Calculated properties

Q: What does SG4 give for ordered IrGa<sub>0.5</sub>Al<sub>0.5</sub> [P4/mmm] (remark: without LO-TO splitting)?
A: The highest phonon wavenumber at q = 0 (without LO–TO splitting) is 375 cm-1.

Q: What does DFT (LDA) give for Ge1 Hg1 Sr2 [I4/mmm]?
A: The mean atomic volume is 27.4 Å3/atom.

Q: What does DFT-PBEsol give for Ir1 Ru1 Si2 Zr1 [I-4m2] (on the lattice of ZrRuCoSi2)?
A: The DOS within ~0.2 eV of E<sub>F</sub> is 0.466 states/eV per atom, the intraband plasma frequency ω<sub>p</sub> (isotropic average) is 5.251 eV, the intraband plasma energy for polarisation parallel to the basal plane is 4.585 eV, the intraband plasma frequency ω<sub>p</sub> (E ∥ c) is 6.379 eV, the direction-averaged resistivity scaling figure of merit (ρ<sub>0λ</sub>) is 10.81 10⁻¹⁶ Ω m² and the ρλ perpendicular to the c-axis is 13.29 10⁻¹⁶ Ω m².

Q: What does DFT-r2SCAN give for C1 O1 Zr2 [R-3m] (at 6 GPa)?
A: The ρλ perpendicular to the c-axis is 9.138 10⁻¹⁶ Ω m² and the ρ<sub>0</sub> × λ (∥ c) is 27.50 10⁻¹⁶ Ω m².

Q: What does r²SCAN+D3(BJ)-ATM give for Cd1 O5 Si1 Sn1 [C2/c]?
A: The E<sub>f</sub> is -2.20 eV/atom.

Q: What does HISS give for Al2 La2 S3 Se1 [Pm] (remark: doubtful: the cell and its end members may not have kept one structure)?
A: The energy of mixing ΔE<sub>mix</sub> (reference states: LaAlSe<sub>2</sub> and LaAlS<sub>2</sub>, both in space group Pmn21) is 10.47 meV per atom.

Q: What does DFT-r2SCAN give for Ba2 P1 Pd3 [Pmm2]?
A: The DOS within ~0.2 eV of E<sub>F</sub> is 0.485 states/eV per atom, the intraband plasma frequency ω<sub>p</sub> (isotropic average) is 3.235 eV and the direction-averaged resistivity scaling figure of merit (ρ<sub>0λ</sub>) is 23.61 10⁻¹⁶ Ω m².

Task: estimate the DFT-PBEsol result for Cl6 Cs1 In1 K1 Lu1 [R3].
Answer: mean atomic volume 32.4 Å3/atom

Q: What does LDA+U give for Mo1 S4 Sr1 [I4<sub>1</sub>/a]?
A: The second-order elastic constant C<sub>13</sub> is 35.05 GPa, the second-order elastic constant C<sub>33</sub> is 60.75 GPa, the second-order elastic constant C<sub>44</sub> is 13.74 GPa, the isotropic Poisson ratio (VRH) is 0.384, the longitudinal wave velocity of the polycrystalline aggregate is 4.075 km s⁻¹ and the v<sub>t</sub> (polycrystal) is 1.769 km s⁻¹.

Q: What does DFT-PBEsol give for Al2 Ba1 Te4 [Cccm]?
A: The conduction-band effective mass is 0.30 mₑ.

Q: What does DFT-HSE06 give for Be2 Cd1 Te6 Zn3 [P3m1] (+3% shear strain between [1-100] and [11-20])?
A: The computed electronic band gap is 2.10 eV.

Task: estimate the DFT (LDA) result for silver tungsten sulfide [I-42m].
Answer: mean atomic volume 21.6 Å3/atom

Task: estimate the HSEsol result for Zn5Se4Te [I-4m2] (+2% biaxial strain in the (100) plane, other dimensions held).
Answer: computed electronic band gap 1.76 eV

Task: estimate the HSE03+SOC result for WRuCu2 [Ama2] (remark: doubtful).
Answer: DOS within ~0.2 eV of E<sub>F</sub> 0.531 states/eV per atom

Task: estimate the r²SCAN+rVV10 result for Ag2 In1 Ni1 [I4/mmm] (on the lattice of AuAg2In).
Answer: net magnetic moment μ 0.00 μ_B/atom

Q: What does DFT-PBEsol give for Ta2CrRu [Fm-3m] (remark: without LO-TO splitting)?
A: The highest phonon wavenumber at q = 0 (without LO–TO splitting) is 272 cm-1.

Task: estimate the DFT-HSE06 result for Li2 Mn1 Se4 Sn1 [I-4] (+3% biaxial strain in the (001) plane).
Answer: strain component in the direction normal to (001) -3.851 %

Q: What does MACE-MPA-0 (machine-learned potential) give for N8 Si3 Zr3 [R-3m] (remark: without LO-TO splitting)?
A: The highest phonon wavenumber at q = 0 (without LO–TO splitting) is 686 cm-1.

Task: estimate the N12 result for Nb1 Pt3 [Pm-3m] (on the lattice of NbCo3).
Answer: lowest zone-center optical phonon frequency (negative if imaginary) 201.0 cm-1

Task: estimate the DFT-r2SCAN result for Ag1 Au1 Cu10 [C2/m].
Answer: DOS within ~0.4 eV of E<sub>F</sub> 0.292 states/eV per atom, highest Γ-point phonon frequency of the simulation cell 243.1 cm-1 and energy of mixing ΔE<sub>mix</sub> (reference states: Cu<sub>5</sub>Au and Cu<sub>5</sub>Ag, both in space group Cmmm) -0.855 meV per atom

Task: estimate the DFT-PBEsol result for La1 Na1 O4 Sn1 [P4/nmm].
Answer: lowest zone-center optical phonon frequency (negative if imaginary) -39.83 cm-1, mean high-frequency relative permittivity 4.168, zero-frequency electronic refractive index (directional average) 2.042 and optical birefringence (extraordinary minus ordinary) -0.030

Task: estimate the LC-ωPBE+SOC result for monoclinic barium carbonate [P2<sub>1</sub>/m] (at 12 GPa).
Answer: computed electronic band gap 12.39 eV

Task: estimate the r²SCAN+rVV10+SOC result for ordered Mo<sub>0.75</sub>W<sub>0.25</sub>N<sub>2</sub> [P-6m2].
Answer: mean atomic volume 9.4 Å3/atom

Task: estimate the DFT-r2SCAN result for Cu1 Pt1 Sr2 [R3m].
Answer: mean atomic volume 32.1 Å3/atom

Q: What does rev-vdW-DF2 give for ordered Sn<sub>0.75</sub>Ge<sub>0.25</sub>O<sub>2</sub> [Pmmm]?
A: The mean atomic volume is 12.0 Å3/atom.

Task: estimate the DFT-HSE06 result for ZrV2B2 [I4/mmm].
Answer: computed electronic band gap 0.00 eV

Measurements on unstrained VB (Cmcm) find a volume of 9.16 Å³/atom (295 K, diffraction).
Q: What does HISS give for CrB-type vanadium monoboride (-0.8% uniaxial strain along [010])?
A: The mean atomic volume is 8.6 Å3/atom.

Task: estimate the DFT-PBEsol result for Co1 Ir3 Nb2 [R-3m].
Answer: unit-cell parameter a 5.123 angstrom, cell length c 11.74 angstrom, mass density 15.33 g/cm^3 and average nearest-neighbor distance 2.585 angstrom

Experimentally, SiO2 (P42/mnm) has an optical gap of 8.75 eV (single crystal, 290 K, optical absorption threshold).
Task: estimate the B1WC result for stishovite (silicon dioxide) [P4<sub>2</sub>/mnm].
Answer: computed electronic band gap 7.32 eV

Q: What does PBEsol+DMFT give for Pd1 Pt3 [Cmmm] (on the lattice of Pt3Cu)?
A: The largest persistent d-electron local moment in the paramagnet is 0.095 Bohr magnetons, the largest instantaneous d-electron local moment is 0.754 Bohr magnetons and the m*/m<sub>band</sub> is 1.042.

Task: estimate the DFT (LDA) result for Ag4TeSe [P4mm] (remark: without LO-TO splitting).
Answer: highest phonon wavenumber at q = 0 (without LO–TO splitting) 233 cm-1

Q: What does r²SCAN+D3(BJ)-ATM give for Ga2 Mg1 O6 Si1 [I4/m] (remark: doubtful)?
A: The mean high-frequency relative permittivity is 4.864 and the zero-frequency electronic refractive index (directional average) is 2.205.